DFT results

Calculations on C₂N₂S (space group Pbca) with r2SCAN meta-GGA yield a computed Eg^dir of 3.957 eV.
Calculations on Ti₂RuRh₅ (space group I4/mmm) with PET-OMAD-S (machine-learned potential) yield an elastic tensor component C44 of 168.6 GPa, a νH of 0.273, an aggregate compressional wave velocity VP of 6.150 km/s, a vt (polycrystal) of 3.436 km/s and a ΘD (elastic) of 476.1 K.
Calculations on MnPtNiGa (space group F4̄3m) (at 8 GPa) with r2SCAN meta-GGA yield a density of states N(E) averaged over approximately EF ± 0.2 eV of 0.569 states/eV per atom, an average vF of 5.243 10⁵ m/s, a spin polarization near the Fermi level of -40.30 % and a largest local magnetic moment (spin contribution) of 3.797 μ_B.
With r2SCAN meta-GGA, we obtain for BeHgPbSe4 (space group Aem2) an atomic volume of 27.3 Å³ per atom.
Calculations on Ba₂Fe₃O₅ (space group Immm) with r2SCAN meta-GGA yield an E_form of -1.95 eV per atom.
Calculations on nickel(IV) oxide (NiO₂) (space group P6₃mc) with HSE06+D3(BJ) yield a computed energy band gap of 2.71 eV.
Calculations on nickel monotelluride (NiTe) (space group I4/m) with r2SCAN+SOC yield a density of states N(E) averaged over approximately EF ± 0.2 eV of 0.646 states/eV per atom.
Calculations on ordered Ge₁.₅Si₁.₅N₄ (space group R3) with HSE06 hybrid DFT yield a computed energy band gap of 4.66 eV.
With DFT-LDA, we obtain for CdIrF₆ (space group R3̄) (remark: doubtful: the smearing may have much effect on the result) a total magnetic moment per atom of 0.11 Bohr magnetons per atom.
With SevenNet-0 (machine-learned potential), we obtain for Ag₂InGaO₄ (space group P3̄m1) an E_form of -1.13 eV per atom.
With MACE-MPA-0 (machine-learned potential), we obtain for TaCu₂Al₅ (space group I4/mmm) an atomic volume of 14.4 Å³ per atom.
With BEEF-vdW, we obtain for Ba₃HfZr₂P₆ (space group C2/m) an atomic volume of 24.9 Å³ per atom.
Calculations on C18H14N2S4 (space group P21/c) (+1% biaxial strain in the (100) plane) with rVV10 yield an atomic volume of 11.1 Å³ per atom. Experimentally, unstrained C18H14N2S4 (P21/c) has a volume of 11.28 Å³/atom (295 K, diffraction).
With DFT (PBEsol), we obtain for HgN₂ (space group C2/m) (at 0.5 GPa) (remark: doubtful: the gap is so narrow that the bands may be inverted) an effective mass of electrons of 0.07 m0.
With GFN1-xTB (tight binding), we obtain for hexagonal close-packed elemental ruthenium (+1.6% biaxial strain in the (0001) plane) (remark: without LO-TO splitting) a highest phonon wavenumber at q = 0 (without LO–TO splitting) of 199 1/cm.
With DFT (PBEsol), we obtain for YHfNO₂ (space group I2₁2₁2₁) (remark: without LO-TO splitting) a highest phonon wavenumber at q = 0 (without LO–TO splitting) of 851 1/cm.
With LAK, we obtain for In₂B₂Al₃As₇ (space group R3m) an atomic volume of 22.7 Å³ per atom.
Calculations on SrZn₇O₈ (space group P3m1) (on the lattice of CaZn7O8) with r2SCAN meta-GGA yield an effective mass of electrons of 0.22 m0.
With HSE06 hybrid DFT, we obtain for Pd₆AuCu (space group P4/mmm) (+2.4% uniaxial strain along [001]) a computed energy band gap of 0.00 eV.
With DFT (PBEsol), we obtain for AgCu₈ (space group P3̄1m) (+1% uniaxial strain along [1-100], other dimensions held) an E(ε) − E(0) of 0.752 meV per atom and a uniaxial tensile stress (negative in compression) of 2.490 GPa.
Calculations on Y₂CoNi (space group P4/mmm) with DFT (PBEsol) yield an incompressibility of 94 GPa.
With SevenNet-0 (machine-learned potential), we obtain for La₄In₅S₁₃ (space group Pbam) an E_form of -1.30 eV per atom.
Calculations on Mg2CdZnO4 (space group P3m1) (-1.2% biaxial strain in the (0001) plane) with rSCAN yield a hole effective mass mh* harmonically averaged over directions of 1.093 m0.
With HISS, we obtain for Y2Al3Si2 (space group C2/m) a computed energy band gap of 0.00 eV.